Simulation summary

CsYS2O8 (P-3m1) | r2SCAN | softest optical mode frequency at q = 0 (negative if unstable) -56.33 1/cm | average high-frequency dielectric constant 2.318 | static refractive index n(0) averaged over directions 1.523 | linear birefringence (e-ray index minus o-ray index) -0.017
MnNi3S4 (P-43m), -0.75% biaxial strain in the (110) plane | PBEsol | V/N 16.1 Å^3/atom
ordered Sc0.25In0.5Al0.25N (Amm2), at 15 GPa | r2SCANh | computed band gap Eg 2.65 eV
CsSiTe3 (P-1) | HSE06 | computed band gap Eg 1.81 eV
Zr2SnPtTe8 (P3m1) | rVV10 | single-crystal elastic constant C33 44.75 GPa | single-crystal elastic constant C44 9.87 GPa | νH 0.314
TaVIr6Al4 (I4/mmm) | AM05 | N(E) within ~0.4 eV of EF 0.374 states/eV per atom | mixing enthalpy with respect to P4/mmm TaIr3Al2 and P4/mmm VIr3Al2 -2.548 meV/atom
Ba2TiSnO6 (Fm-3m) | rigid-ion Morse (force field) | ω_max(Γ) of the simulation cell 797.4 1/cm
sodium antimonite (C2/c) | r2SCAN | E_f -1.61 eV per atom
SnTeHBr (R3m) | r2SCAN+D3(BJ) | softest optical mode frequency at q = 0 (negative if unstable) 23.16 1/cm
spinel cadmium aluminate (Fd-3m) | r2SCAN+rVV10 | V/N 10.4 Å^3/atom
RbCdTlCl6 (P312), on the lattice of CsCdTlCl6 | LDA (remark: without LO-TO splitting) | maximum zone-center phonon frequency (no LO-TO splitting) 242 1/cm
YRu2Cu2C (P4/mmm), on the lattice of YRu2Zn2C | BLYP | N(E) within ~0.2 eV of EF 0.787 states/eV per atom
ordered Sn0.5Ge0.25Si0.25 (R3m) | HSE06 | N(E) within ~0.2 eV of EF 0.042 states/eV per atom
Zn2CdAl2 (I4/mmm), on the lattice of Zn2InAl2 | HISS | computed band gap Eg 0.00 eV
Sn3PbGe4Si4 (P1) | PBEsol | speed of sound (longitudinal, polycrystalline) 4.575 km s⁻¹ | transverse sound velocity vt of the polycrystalline aggregate 2.644 km s⁻¹ | Debye temperature derived from elastic moduli 296.3 K
Ga2PSb (R3m), -2.4% uniaxial strain along [0001] | r2SCAN+SOC | N(E) within ~0.2 eV of EF 0.018 states/eV per atom
YV2Al4 (I4/mmm) | r2SCAN | E_f -0.40 eV per atom
ordered MgPb2Te0.5S0.5Se2 (C2/m) | PBEsol | V/N 26.2 Å^3/atom
SrRuCdH6 (Cm) | DD-PBE0 | computed Eg^dir 4.048 eV
lead hafnate (P21/m) | PET-OMat-S (machine-learned potential) | V/N 15.4 Å^3/atom [lab value: PbHfO3 (Pbam): volume 14.10 Å³/atom (100 K, diffraction)]
ordered HfPtZn0.5Hg0.5 (C2/m) | HSE06 | computed band gap Eg 0.00 eV
HfPtSSe3 (Pm) | r2SCAN+D3(BJ) | ρ_calc 7.938 g/cc | average nearest-neighbor distance 2.492 angstrom | unit cell dimension a 5.973 angstrom | lattice constant b 3.687 angstrom | c 6.103 angstrom | ∠(a, c) of the conventional cell 90.64 °
PtSeTe (P-3m1) | HSE06 | N(E) within ~0.2 eV of EF 0.338 states/eV per atom
LaSeO3F (P-1), -4.5% uniaxial strain along [001], other dimensions held | PBEsol | computed Eg^dir 4.209 eV
PdNi2Ga (P4/mmm) | HSE06 (remark: doubtful: it relaxed to a cell whose proportions differ from the given one's by over 8%) | net spin moment 0.34 μB per atom
InGa3P4 (Pm), at 6 GPa | WC | V/N 20.4 Å^3/atom
Cs2NaInI4 (P2/m), +1% biaxial strain in the (001) plane | PBEsol | strain energy per atom 0.369 meV/atom | avg. in-plane stress (+ = tension) 0.130 GPa
RuRh7 (Fm-3m), on the lattice of RuPt7 | r2SCAN | intrinsic resistivity at 300 K 12.8 micro-ohm cm
Ru3Ni (Pmm2) | BLYP | V/N 13.8 Å^3/atom
FeCo (Amm2) | HSE12 (remark: doubtful: it relaxed to a cell whose proportions differ from the given one's by over 8%) | V/N 12.8 Å^3/atom [lab value: FeCo (Pm-3m): volume 11.66 Å³/atom (diffraction)]
TiAgAl2 (P-6m2) | PBEsol | bulk modulus B 115 GPa
AgSbS (Pmn21), on the lattice of CuSbS | PET-OMat-S (machine-learned potential) (remark: without LO-TO splitting) | maximum zone-center phonon frequency (no LO-TO splitting) 350 1/cm